Heusler ScPd2Al in Fm-3m, (331) surface by r²SCAN → work function φ 3.7 eV
Al$_{3}$SrSi in I4mm by r²SCAN → modulus of rigidity (G) 34 GPa, Young modulus 87 GPa
ZrHf$_{14}$PdO$_{32}$ in P1 by r²SCAN → bulk modulus 217 GPa
Y$_{2}$Cl$_{3}$ in C2/m by vdW-DF3-opt2 → cell volume per atom 25 Å^3/atom
Y$_{2}$Br$_{3}$ in C2/m by vdW-DF3-opt2 → magnetization M 0.0 μB per atom
Nb$_{2}$Ba$_{3}$S$_{7}$ in I4/mmm by r²SCAN → modulus of rigidity (G) 37 GPa, Young modulus 95 GPa
Ga$_{4}$RuCo$_{3}$ in Pmmm, double counting: fixed, kelvin: 600 by r²SCAN+DMFT at 600 K with a fixed double counting, paramagnetic → DMFT gap in the paramagnetic phase 0.0 eV, m*/m$_{DFT}$ from DMFT 1.46
La12Ni6Ga in Im-3, (100) surface, no spin by r²SCAN → work function φ 3.0 eV
ZnYCsTe$_{3}$ in Cmcm by HSE06+D3 → ΔH$_{f}$ -1.3 eV atom⁻¹
Mn$_{3}$Ca$_{2}$O$_{8}$ in C2/m by r²SCAN (remark: without LO-TO splitting) → highest Γ-point phonon frequency 682 cm^-1
Zr3Pd3Al2 in P63/mcm by r²SCAN → ΔH$_{f}$ -0.7 eV atom⁻¹
La4GaI5 in C2/m by r²SCAN+rVV10 → equilibrium crystal shape (ECS) elongation 1.97, degree of flatness of the equilibrium particle shape 1.21, area fraction of the dominant facet family in the Wulff shape 42 %, weighted surface energy γ̄ (Wulff shape) 0.32 J/m^2, E$_{f}$ of a 5 nm nanoparticle -1.318 eV atom⁻¹, sphericity of the Wulff shape 0.80
SnBeCu$_{2}$Te$_{4}$ in I$\bar{4}$2m by r²SCAN+rVV10 → magnetization M 0.0 μB per atom
Ti2Ni3Be in P63/mmc by r²SCAN → magnetization M 0.3 μB per atom
CdMg$_{2}$SeS$_{2}$ in Cmc2$_{1}$, Li dopant on a Cd site by the study of a defect (r²SCAN+rVV10, against HSE06's band edges, with one trapped carrier's self-interaction removed) → mid-gap defect formation energy in the most favourable chemical-potential limit 0.32 eV
α-Cu3V2O8 in P-1 by r²SCAN+U → calculated band gap E$_{g}$ 1.8 eV [measured: band gap 2.18 eV (powder, diffuse reflectance)]
Tl$_{4}$Sm$_{5}$ in P6$_{3}$/mcm by r²SCAN (remark: 4f levels left out) → calculated band gap E$_{g}$ 0.0 eV
SrLi$_{2}$GeSe$_{4}$ in I$\bar{4}$2m, (001) surface by r²SCAN+rVV10 → γ$_{surf}$ 0.6 J/m^2
MoTi$_{7}$Ca$_{32}$N$_{32}$ in P1 by r²SCANh (remark: the magnetic order is undecided) → maximum magnetic moment on an individual atom 0.05 μB, J$_{s}$ 0.02 T
Tb4Ag4Al8H in P2, no spin by r²SCAN → crystallographic density D$_{x}$ 6.70 g/cm³, density of states at the Fermi level 0.302 per eV per atom
SnIrTi in F$\bar{4}$3m by r²SCAN → crystallographic density D$_{x}$ 10.11 g/cm³, energy above the lowest-energy combination of other phases 57 meV/atom, density of states at the Fermi level 0.87 per eV per atom
BaSr2O3 in P-3m1, (10-12) surface by the study of adsorption in HSE06+D4 (starting from r²SCAN's structures) → E$_{ads}$(F) from HSE06+D4 0.464 eV
GaCo$_{2}$Zr$_{2}$ in P4/mbm by r²SCAN → bulk modulus 131 GPa
W$_{17}$SnSe$_{36}$ in P$\bar{6}$m2 by r²SCAN+rVV10 → crystallographic density D$_{x}$ 8.91 g/cm³, energy above the lowest-energy combination of other phases 64 meV/atom, cohesive energy per atom 5.05 eV atom⁻¹